{"formula": "Sn2Sb2Te5", "sg": "P-1", "case": "P-1 order with 50% unlike pairs", "xc": "hybrid DFT (HSE06)", "calculated band gap [eV]": 0.28}
{"formula": "NbSnSe2Te2", "sg": "P-6m2", "case": "at 3 GPa", "xc": "DFT (r2SCAN)", "calculated band gap [eV]": 0.00}
{"formula": "Mg2C", "sg": "Fm-3m", "case": "-3.6% uniaxial strain along [001]", "xc": "PBE0@PBE", "calculated band gap [eV]": 1.87}
{"formula": "lanthanum lutetium oxide", "sg": "P3m1", "case": "+2.4% biaxial strain in the (0001) plane", "xc": "LDA (VWN)", "calculated band gap [eV]": 3.86, "experiment": "LaLuO3 (Pnma): optical gap = 5.6 eV (at an unstated temperature, on a single crystal)"}